{"formula": "Al2SbP", "sg": "No. 115", "xc": "first-order quasi-harmonic phonons in HSE06 (with r2SCAN's k-mesh correction)", "proportion of the positive thermal expansion contribution cancelled by negative-Grüneisen phonons at 300 K in HSE06 [%]": 23}
{"formula": "CaCr2O4", "sg": "Pnma", "xc": "HSE06", "proportion of the positive thermal expansion contribution cancelled by negative-Grüneisen phonons at 300 K in HSE06 [%]": 0.00, "full-QHA orientation-averaged linear expansion coefficient α_L at 300 K with the HSE06 hybrid functional [×10⁻⁶ K⁻¹]": 7.5, "measured": "linear thermal expansion coefficient = 9.47 10⁻⁶/K (301 to 973 K, high-temperature synchrotron X-ray diffraction)"}